Calculated properties

r2SCAN meta-GGA run on AuScTe₂ (#166) finished: average electron effective mass = 0.27 m₀
PET-MAD-S 1.6 (machine-learned potential) run on RbBC (P63/mmc) finished: heat of formation = 0.3 eV atom⁻¹
r2SCAN meta-GGA run on Cu3Au-type Ir₃Hf finished: cell volume per atom = 15 Å³ per atom; vs observed: volume 15.13 Å³/atom (diffraction)
rSCAN run on Tl₂NaKCl₄ (#10) finished: calculated energy gap = 3.5 eV